First-principles data

* TaAs (tantalum monoarsenide) (No. 43): PET-OMAD-S (machine-learned potential) bulk modulus 179 GPa
* hexagonal tripotassium antimonide: PBEsol bulk modulus 13 GPa
* HgZnSe2 (P3m1): PBEsol bulk modulus 55 GPa
* Hg2ZnTe3 (P3m1): PBEsol bulk modulus 44 GPa
* wurtzite boron nitride: PET-OMAD-S (machine-learned potential) bulk modulus 366 GPa [expt.: bulk modulus = 390 GPa (wurtzite, angle-dispersive XRD)]
* Heusler HfPd2Al (No. 225), external pressure of 4 GPa: PBEsol bulk modulus 192 GPa
* TiAlCu2 intermetallic (No. 99): PBEsol bulk modulus 139 GPa
* wurtzite InSb (P63mc), started as wurtzite: PET-OMAD-S (machine-learned potential) bulk modulus 45 GPa [expt.: InSb (F-43m): bulk modulus = 46.2 GPa]
* ordered CsI0.25Br0.75 (No. 229): PBE bulk modulus 17 GPa
* LiPd2Sn intermetallic (No. 225): PBEsol bulk modulus 127 GPa
* B2 MgAg (Pm-3m), at 10 GPa: PBEsol bulk modulus 117 GPa [expt.: MgAg (beta', Pm-3m) at ambient pressure: bulk modulus = 64.8 GPa (single crystal, 350 K, from single-crystal elastic constants)]
* NaN3 (sodium azide) (No. 166), input structure in space group R-3m: PET-OMat-S (machine-learned potential) bulk modulus 24 GPa [expt.: NaN3 (C2/m): bulk modulus = 17.56 GPa (equation of state)]